Calculated properties

PBEsol gives orthorhombic Sc₂GeSe (Fmmm, orthorhombic) a ΔH_f of -1.30 eV per atom.

PBEsol gives orthorhombic Ag₇Mg (Fmmm, orthorhombic) a calculated band gap of 0.00 eV.

r²SCAN predicts that tetragonal Rh₄NiPtZn₆ (I4/mmm, tetragonal) has a ΔH_f of -0.44 eV per atom.

r²SCAN predicts that hexagonal vanadium monoselenide (P6₃/mmc, hexagonal) ((101̄0)-plane biaxial strain: -1.2%) (remark: not the ground state) has a cell volume per atom of 19.0 Å³/atom. As measured, unstrained VSe (P63/mmc) has a volume of 16.59 Å³/atom (diffraction).

PET-OMat-S (machine-learned potential) gives tetragonal Hf₅Fe₄Cu (P4/mmm, tetragonal) a C44 of 59.56 GPa, a Voigt-Reuss-Hill Poisson ratio ν_VRH of 0.304, a polycrystalline longitudinal sound velocity of 4.414 km/s, a v_t (polycrystal) of 2.342 km/s and a Debye temperature (elastic) of 311.1 K.

MACE-MPA-0 (machine-learned potential) gives rhombohedral TlYbO₂ (R3̄m, rhombohedral) (remark: doubtful: it relaxed to a cell whose proportions differ from the given one's by over 8%; without LO-TO splitting) a highest optical phonon frequency at Γ of 356 1/cm.

HSE06 predicts that CBr2S4 (Pna21) (remark: doubtful: it includes the strain energy of another functional's geometry) has a ΔH_f of 0.13 eV per atom.

SG4 gives monoclinic Cu₂ZnSnS₃Se (Cc, monoclinic) ((001)-plane biaxial strain: +2%) a density of states within about 0.4 eV of the Fermi energy of 0.308 states/eV per atom, a strain energy of 4.876 meV atom⁻¹ and a direction-averaged in-plane stress σ_ip (positive for tension) of 2.030 GPa.

DD-r2SCANH gives Bi2TeO6 (Cmce) (at 9 GPa) a calculated band gap of 3.45 eV.

HSE06 gives tetragonal V₅NiSi₂ (P4̄m2, tetragonal) (remark: doubtful: it includes the strain energy of another functional's geometry) a ΔH_f of -0.50 eV per atom.

MACE-MPA-0 (machine-learned potential) predicts that rhombohedral LuNi₄Ga₂Al (R3̄m, rhombohedral) ((101̄0)-plane biaxial strain: +1%) has a cell volume per atom of 14.1 Å³/atom.

PBEsol gives tetragonal MgLi₂SiSe₄ (I4̄2m, tetragonal) a bulk modulus K of 38 GPa.